First-principles data

crystal	symmetry	method	remark	result	experimental value
rhombohedral Mg8RuIr7F48	R-3	r2SCAN meta-GGA	the magnetic order is undecided	site magnetic moment (max.) 1.19 Bohr magnetons; saturation magnetisation μ_0M_s 0.13 T; ferromagnetic stabilization energy relative to the lowest competing magnetic order 0.0 meV per magnetic atom	-
orthorhombic LaMnSb3	Pbcm	r²SCAN+rVV10	the magnetic order is undecided	site magnetic moment (max.) 3.64 Bohr magnetons; saturation magnetisation μ_0M_s 0.29 T; magnitude of the spin polarisation P at the Fermi energy 8 %; ferromagnetic stabilization energy relative to the lowest competing magnetic order 2 meV per magnetic atom	-
orthorhombic Fe2Co3Al	Cmmm	r2SCAN meta-GGA	-	site magnetic moment (max.) 3.02 Bohr magnetons; saturation magnetisation μ_0M_s 1.70 T; magnitude of the spin polarisation P at the Fermi energy 97 %; ferromagnetic stabilization energy relative to the lowest competing magnetic order 178 meV per magnetic atom	-
monoclinic PdGe2Si21O48	C2	r2SCAN meta-GGA	the magnetic order is undecided	site magnetic moment (max.) 0.76 Bohr magnetons; saturation magnetisation μ_0M_s 0.03 T; ferromagnetic stabilization energy relative to the lowest competing magnetic order 0.0 meV per magnetic atom	-
orthorhombic CoRh2Pb3	Pmma	r2SCAN meta-GGA	-	site magnetic moment (max.) 1.66 Bohr magnetons; saturation magnetisation μ_0M_s 0.03 T; magnitude of the spin polarisation P at the Fermi energy 10 %; ferromagnetic stabilization energy relative to the lowest competing magnetic order -47 meV per magnetic atom	-
triclinic Sr7CuW16O48	P1	r²SCAN+U	-	site magnetic moment (max.) 0.46 Bohr magnetons; saturation magnetisation μ_0M_s 0.17 T; ferromagnetic stabilization energy relative to the lowest competing magnetic order 3 meV per magnetic atom	-
monoclinic Fe(SCN)2	C2/m	r²SCAN+rVV10	-	site magnetic moment (max.) 3.22 Bohr magnetons; saturation magnetisation μ_0M_s 0.00 T; ferromagnetic stabilization energy relative to the lowest competing magnetic order -15 meV per magnetic atom	ordered moment = 4.95 μB (for Fe, 10 K, neutron powder diffraction)
tetragonal Y10Tl4C3	I4/mmm	r2SCAN meta-GGA	the magnetic order is undecided	site magnetic moment (max.) 0.13 Bohr magnetons; saturation magnetisation μ_0M_s 0.04 T; magnitude of the spin polarisation P at the Fermi energy 53 %	-
triclinic Cu3Nb2O8	P-1	r2SCAN meta-GGA	-	site magnetic moment (max.) 0.66 Bohr magnetons; saturation magnetisation μ_0M_s 0.00 T; ferromagnetic stabilization energy relative to the lowest competing magnetic order -11 meV per magnetic atom	ordered moment = 0.89 μB (for Cu, the larger of two copper sites' moments, at 1.6 K, by neutron diffraction, on a powder)
double perovskite Ba2NiWO6	-	HSE06 hybrid DFT	-	site magnetic moment (max.) 1.75 Bohr magnetons; saturation magnetisation μ_0M_s 0.00 T; ferromagnetic stabilization energy relative to the lowest competing magnetic order -10 meV per magnetic atom	ordered moment = 2.3 μB (perovskite, for Ni, neutron diffraction)
Ce2Co12Ge7	P-6	r2SCAN meta-GGA	the magnetic order is undecided	site magnetic moment (max.) 1.45 Bohr magnetons; saturation magnetisation μ_0M_s 0.39 T; magnitude of the spin polarisation P at the Fermi energy 31 %	-
triclinic Sr32V7WN32	P1	r2SCAN meta-GGA	-	site magnetic moment (max.) 0.03 Bohr magnetons; saturation magnetisation μ_0M_s 0.01 T	-